DFT results

## ZrGeO₄ (zirconium germanate) in P2/c, No. 13
CHGNet 0.3.0 (machine-learned potential) results
bulk modulus B: 159 GPa
experiment: ZrGeO4 (I41/a): bulk modulus 238 GPa (high-pressure angle-dispersive powder X-ray diffraction)

## PtS₄Sn in C2/m, No. 12, using the SnPtSe₄ cell parameters
GGA-PBE results
theoretical bandgap energy: 0.6 eV

## NbO₆SbSn₂ in Pmm2, No. 25
GGA-PBE results
remark: doubtful: it includes the strain energy of another functional's geometry
enthalpy of formation: -1.4 eV/atom

## BrF₃ (bromine trifluoride) in Cmc2₁, No. 36, (001) plane strained biaxially by -0.5%
r2SCAN+D3(BJ) results
CBM effective mass: 1.44 m_e